When Cu2Sc2O5 (Pna21) is calculated with GGA-PBEsol, the mean atomic volume is 11.1 Å³/atom. Measurements on it find a volume of 11.26 Å³/atom (diffraction). We ran HSE06+D3 on orthorhombic Nd2SeS2 (#62) (remark: 4f moments left out) and found that its magnetic moment is 0.00 μ_B/atom. When trigonal Ti-Mn-Al compound TiMnAl (#156) is calculated with r²SCAN, the incompressibility is 97 GPa. When IrSbTe (Pmn21) is calculated with r²SCAN+rVV10, the magnetic moment is 0.00 μ_B/atom. When orthorhombic La3GeTe2 (#71) is calculated with r²SCAN+D4, the magnetic moment is 0.00 μ_B/atom. We ran HSE on Sr4IrO6 (R-3c) and found that its calculated E_gap is 1.41 eV. When hexagonal yttrium silver oxide (YAgO2) (#194) is calculated with r²SCAN, the incompressibility is 116 GPa. When the (01-15) surface of Gd2VO2Se2 (R-3m) is calculated with r²SCAN, the surface energy is 0.67 J m⁻². We ran r²SCAN+rVV10 on the (110) face of orthorhombic lanthanum rhenium boride (LaReB4) (#55) and found that its E_vac − E_F is 2.90 eV. When the cubic W-Co-Ga compound WCo6Ga (331) surface (#225) is calculated with r²SCAN, the surface energy is 2.46 J m⁻². When rhombohedral magnesium indium tantalum oxide (Mg2InTaO6) (#146) is calculated with GGA-PBEsol, the calculated E_gap is 3.87 eV. When rhombohedral aluminum carbide is calculated with HSE, the calculated smallest valence-to-conduction band separation at the same k-point is 2.89 eV. We ran r²SCAN on the L10 PtCd (110) surface and found that its E_vac − E_F is 4.42 eV. We ran r²SCAN+D4 on ZrTe2 (P-31c) and found that its magnetic moment is 0.00 μ_B/atom. When AlN (Pm-3n) is calculated with G0W0 with the Bethe-Salpeter equation (from r²SCAN), the calculated E_g^opt (G0W0+BSE) is 4.44 eV, the lowest direct exciton energy (G0W0+BSE) is 4.44 eV and the calculated exciton binding energy included in the optical gap is 0.30 eV. Measurements on AlN (2H, P63mc) find a band gap of 6.2 eV (direct). We ran r²SCAN on the rhombohedral TlMo(PO4)3 (01-12) surface (#148) and found that its surface energy is 0.62 J m⁻². We ran the study of adsorption in HSE06 (starting from r²SCAN's structures) on the cubic Ni-Cu-Ga compound Ni4CuGa3 (110) surface (#229) and found that its H adsorption energy (HSE06) is -0.66 eV, its ΔE_ads(CH3) at the HSE06 level is 0.75 eV and its HSE06 adsorption energy difference E_ads(H) − E_ads(CH3) is -1.41 eV. When tetragonal Co-Pt compound CoPt4 (#139) is calculated with r²SCAN, the maximum atomic magnetic moment μ_max is 2.27 μB, the J_s is 0.54 T, the abs(P(E_F)) is 38 % and the magnetic energy difference ΔE = E_other − E_FM (lowest-energy other order) is 7 meV per magnetic atom. When tetragonal rhenium gold aluminum silicide (Re2Au4Al2Si) (#139) is calculated with r²SCAN, the mean atomic volume is 15.3 Å³/atom. When tetragonal Ta2CN (#141) is calculated with r²SCAN, the mean atomic volume is 10.9 Å³/atom. When the tetragonal Na-Ca compound Na8Ca (110) surface (#139) is calculated with r²SCAN, the surface energy is 0.22 J m⁻². When monoclinic Si27O52 (#5) is calculated with r²SCAN, the mean atomic volume is 12.7 Å³/atom. We ran HSE on monoclinic ordered Ga0.125Al0.875N (#8) and found that its calculated E_gap is 5.23 eV. We ran r²SCAN on the orthorhombic Fe-Co-Sn compound Fe2CoSn3 (010) surface (#65) and found that its E_vac − E_F is 4.33 eV.